Simulation summary

hexagonal Co3Zn (space group P-6m2); PBEsol; elastic constant C13: 105.5 GPa; elastic constant C33: 355.6 GPa; elastic constant C44: 86.61 GPa; largest spin moment on one atom: 1.571 μB; Poisson's ratio (Hill average): 0.334
hexagonal MnRhAs (space group P6_3mc); PBEsol; elastic constant C13: 117.5 GPa; elastic constant C33: 161.2 GPa; elastic constant C44: 43.92 GPa; largest spin moment on one atom: 3.435 μB; Poisson's ratio (Hill average): 0.395; longitudinal speed of sound in a polycrystal: 4.790 km/s [expt.: MnRhAs (hexagonal Fe2P-type, P-62m): ordered moment = 3.55 μB (for Mn, 6 K, neutron diffraction)]